| Compound | Symmetry | Case | Method | Computed band gap [eV] | measured |
|---|---|---|---|---|---|
| rhombohedral LaPt4Al3 | R-3m, #166 | +2.25% biaxial strain in the (11-20) plane, other dimensions held | optB88-vdW | 0.00 | - |
| monoclinic Sr2SnPbSi | Pm, #6 | - | HSE12s | 0.00 | - |
| monoclinic AgInGa4Te2S2Se4 | P2, #3 | - | evGW0@r²SCAN | 1.52 | - |
| tetragonal NbZn2Ga | P4/mmm, #123 | -2.25% uniaxial strain along [100] | HSE06 | 0.00 | - |
| trigonal Hf2Rh | P-3m1, #164 | - | HSE06 | 0.00 | Hf2Rh (Ti2Ni type, Fd-3m): band gap = 0 eV (a metal, no gap) |
| rhombohedral In2CO | R-3m, #166 | - | r²SCAN | 0.00 | - |
| Y3Co2Ni | P4/mmm | - | HSE06 | 0.00 | - |
| monoclinic BaTiP2 | C2/m, #12 | - | HSE06 | 0.00 | - |
| tetragonal Zn2SnSiAs4 | I-42m, #121 | at 1 GPa | r²SCAN | 0.42 | - |
| cubic MgPt6Pd | Fm-3m, #225 | - | HSE06 | 0.00 | - |
| rhombohedral GaAl2B2P5 | R3m, #160 | on the lattice of GaAl2B2As5 | HSE06 | 1.56 | - |
| rhombohedral La2AsTe | R-3m, #166 | +1% biaxial strain in the (11-20) plane | GGA-PBEsol | 0.00 | - |
| monoclinic Y2SSe2 | C2/m, #12 | - | DD-RSH-CAM | 2.54 | - |
| tetragonal SrCaZnN2 | I4mm, #107 | - | GLLB-SC | 2.32 | - |
| CdHg5Se2Te4 | Cm | at 2 GPa | HISS | 0.40 | - |
| MoNi2 | Immm | on the lattice of MoPt2 | HSE06 | 0.00 | - |
| zinc-blende beryllium monosulfide | F-43m, #216 | - | rMGGAC | 3.97 | band gap = 5.5 eV |
| trigonal Li2H6PtO6 | P-3, #147 | -1.5% biaxial strain in the (0001) plane | GW (G0W0 from HSE06) | 6.12 | - |
| delafossite silver aluminium oxide | R-3m, #166 | -0.5% biaxial strain in the (0001) plane | HSE06 | 2.82 | unstrained AgAlO2 (R-3m): optical gap = 3.6 eV (powder, diffuse reflectance) |
| trigonal ordered Zn0.5Hg0.5S | P3m1, #156 | - | r²SCAN+SOC | 0.64 | - |
| tetragonal HfSnGe2O8 | I-4, #82 | - | GGA-PBEsol | 2.38 | - |
| rhombohedral IrAuCu2 | R3m, #160 | on the lattice of NiAuCu2 | BLYP | 0.00 | - |
| Hf2InS | R3m | on the lattice of Ti2InS | GGA-PBEsol | 0.00 | - |
| orthorhombic ordered Ga0.5Al0.5As | Pmm2, #25 | - | HSE06 | 2.01 | - |